Simulation summary

Compound	Space group	Case	experiment	Method	Remark	Result
H4MnO2Br2	C2/m, no. 12	+3% axial strain along [010] at fixed cross-section	-	DFT (r2SCAN)	not the ground state; doubtful	me* 1.91 m_0
α-Ga2O3	R-3c	+0.75% uniaxial strain along [1-100]	Ga2O3 (alpha (corundum, rhombohedral), R-3c): electron mass 0.297 m_e (film, in the basal plane, infrared ellipsometry)	DFT (PBEsol)	-	me* 0.22 m_0
SiSn	C2/m, no. 12	-	-	DFT (r2SCAN)	-	mean distance d_avg of the 4 nearest atoms from the Sn site 2.687 Å
CsB2C6	Amm2, no. 38	+1.6% axial strain along [010] at fixed cross-section	-	WC	doubtful: the k-mesh, or the interpolation on it, may be too coarse	density of states within about 0.2 eV of the Fermi energy 0.237 states/eV per atom
Au5Ag3Sn8	P-3m1, no. 164	-	-	PW91	-	density of states within about 0.4 eV of the Fermi energy 0.355 states/eV per atom
diamond (C)	-	-	smallest direct gap 7.3 eV (diamond, Γ25'v to Γ15c)	revTPSS	-	theoretical Eg^dir 5.776 eV
TiPtNi	Imm2, no. 44	-	-	DFT (PBE)	-	mean atomic volume 14.0 Å3/atom
Bi2SSeTe	-	two-dimensional crystal, +1.5% in-plane biaxial strain	-	PBE+D3	without LO-TO splitting	highest phonon wavenumber at q = 0 (without LO–TO splitting) 214 1/cm
Na2MoO4	Fd-3m	-0.5% uniaxial strain along [001]	unstrained Na2MoO4 (α, Fd-3m): static permittivity 4.1 (ceramic, at 13.394 GHz, sintered at 660 °C)	DFT (PBEsol)	-	static dielectric constant 6.4
Pb5C3Ge2	P3m1, no. 156	-	-	DFT (r2SCAN)	-	density of states within about 0.2 eV of the Fermi energy 0.265 states/eV per atom
L11 NiCu	-	(0001) plane strained biaxially by -3.6%, remaining dimensions unchanged	-	DFT (r2SCAN)	-	density of states within about 0.2 eV of the Fermi energy 0.676 states/eV per atom; Fermi velocity averaged over the Fermi surface 4.307 10⁵ m/s; spin polarization near the Fermi level -37.15 %
BiSb3Se3Te3	R3m, no. 160	+1.6% axial strain along [100] at fixed cross-section	-	B3LYP	-	theoretical Eg^dir 0.930 eV
WSeTe	P-6m2	-	-	PET-MAD-S 1.6+D3(BJ) (machine-learned potential)	-	mean atomic volume 23.0 Å3/atom
Na2SeO	P31m, no. 157	-	-	DFT (PBE)	-	D_calc 2.899 g/cc; average nearest-neighbor distance ⟨dNN⟩ 2.108 Å; unit-cell parameter a 7.515 Å; lattice constant c 4.952 Å; d_avg (Se site to first-shell neighbours) 1.877 Å
InBAs2	R3m, no. 160	-	-	PET-OMat-S (machine-learned potential)	-	mean atomic volume 21.2 Å3/atom
CrSi2	P6422, no. 181	+2.4% axial strain along [0001] at fixed cross-section	unstrained CrSi2 (P6422): highest zone-centre phonon 456 cm⁻¹ (single crystal, 295 K, circularly polarised Raman)	DFT (r2SCAN)	without LO-TO splitting	highest phonon wavenumber at q = 0 (without LO–TO splitting) 470 1/cm